Computed values

TASK run on LiCaBN2 in I-4m2, tetragonal finished: conduction-band effective mass = 0.59 m0
DFT (PBEsol) run on Ba2MnTeO6 in I4/mmm, tetragonal (remark: not the ground state) finished: volume per atom = 13.6 Å^3/atom [measured: Ba2MnTeO6 (Fm-3m): volume = 13.84 Å³/atom (100 K, diffraction)]
SevenNet-0 (machine-learned potential) run on TaVCN in R-3m, rhombohedral finished: K0 = 242 GPa
HSE06+D3 run on SnSe2 in R-3m, +2% uniaxial strain along [11-20] finished: theoretical direct gap Eg,dir = 1.332 eV, elastic strain energy = 3.064 meV/atom, uniaxial stress (+ tensile, − compressive) = 1.783 GPa [measured: SnSe2 (phase not stated): smallest direct gap = 1.97 eV (single crystal, 77 K, allowed direct transitions, n-type, optical absorption)]
r2SCAN meta-GGA run on BaNi2Zn3 in Cmcm, orthorhombic finished: a = 10.50 Å, length of lattice vector b = 7.850 Å, lattice parameter c = 5.169 Å, theoretical density = 7.029 g/cm3, mean nearest-neighbour (NN) spacing = 2.587 Å, smallest first-neighbour distance of zinc = 2.457 Å
rev-vdW-DF2 run on Zr5SSe4Te5 in P3m1, trigonal finished: volume per atom = 27.1 Å^3/atom
HSE06 hybrid DFT run on HfZrSnS6 in R-3, rhombohedral, keeping the HfTiSnS6 lattice finished: theoretical direct gap Eg,dir = 1.938 eV
DD-RSH-CAM run on SrSc2HfO6 in R-3, rhombohedral finished: theoretical direct gap Eg,dir = 7.677 eV
HSE06 hybrid DFT run on Ge10SiC in Cm, monoclinic, at a pressure of 1 GPa finished: theoretical energy band gap = 0.00 eV
DFT (PBEsol) run on MnCo2PdNi4 in Pmmm, orthorhombic finished: average DOS within approximately ±0.2 eV of the Fermi level = 1.436 states/eV per atom, spin polarisation near the Fermi level = -42.94 %, max. atomic spin moment ms = 2.901 μ_B, spin-orbit-induced magnetic anisotropy energy (positive for an easy axis) = -0.047 meV/atom, E_MCA/V (easy axis positive) = -0.671 MJ/m³, orbital magnetic moment of the most magnetic element = 0.005 μ_B
vdW-DF run on WMoAs2Br2 in P3m1, trigonal, (0001) in-plane biaxial strain of +2% finished: theoretical energy band gap = 0.48 eV
r2SCAN meta-GGA run on In2AlP2As in I4/mmm, tetragonal finished: elastic constant C33 = 166.4 GPa, elastic constant C44 = 32.51 GPa, Hill-averaged Poisson ratio = 0.285, aggregate compressional wave velocity VP = 5.130 km s⁻¹, polycrystalline transverse sound velocity = 2.813 km s⁻¹, Debye temperature derived from elastic moduli = 344.5 K
sX-LDA run on SrFeBi2O6 in R3, spins parallel finished: theoretical energy band gap = 0.34 eV
PET-OMAD-S (machine-learned potential) run on Rh2Ag3 in R-3m, rhombohedral, at a pressure of 4 GPa finished: volume per atom = 14.9 Å^3/atom
TASK run on Ga3Se2S in P3m1, +1.5% biaxial strain in the (0001) plane, other dimensions held finished: conduction-band effective mass = 0.31 m0
HSE06 hybrid DFT run on UCu2Si2 in P4/nmm, tetragonal finished: net magnetic moment μ = 0.44 μB/atom [measured: UCu2Si2 (I4/mmm): saturation moment per atom = 0.31 μB (single crystal, 4.2 K, magnetisation)]
PET-OMat-S (machine-learned potential) run on CoRuZrSi2 in F222, orthorhombic finished: polycrystalline shear modulus in the Voigt-Reuss-Hill approximation = 89.46 GPa, VRH-averaged elastic modulus E = 229.8 GPa, Hill-averaged Poisson ratio = 0.284, aggregate compressional wave velocity VP = 6.536 km s⁻¹, polycrystalline transverse sound velocity = 3.587 km s⁻¹, Debye temperature derived from elastic moduli = 486.2 K
HSE06 hybrid DFT run on Y2CoCrO6 in R-3, rhombohedral, keeping the La2CoCrO6 lattice finished: net magnetic moment μ = 0.30 μB/atom
DFT (PBEsol) run on Zr2CoSi2 in Immm, orthorhombic finished: volume per atom = 15.5 Å^3/atom
DFT-LDA run on LaMnTiSn2 in I-4m2, tetragonal (remark: doubtful) finished: lowest zone-center optical phonon frequency (negative if imaginary) = 44.30 1/cm
DFT (PBEsol) run on CsKI2O6 in Pm, monoclinic, (001) in-plane biaxial strain of -0.75% finished: conduction-band effective mass = 0.48 m0
HSE06 hybrid DFT run on YCo2NiGa4 in R-3m, rhombohedral finished: volume per atom = 14.9 Å^3/atom
SevenNet-0 (machine-learned potential) run on B2CS in I-42d, tetragonal finished: polycrystalline shear modulus in the Voigt-Reuss-Hill approximation = 103.3 GPa, VRH-averaged elastic modulus E = 260.8 GPa, elastic constant C11 = 293.3 GPa, elastic constant C12 = 134.3 GPa, elastic constant C13 = 126.4 GPa, elastic constant C33 = 283.7 GPa
SevenNet-0 (machine-learned potential) run on IrAsF6 in R-3 finished: volume per atom = 14.3 Å^3/atom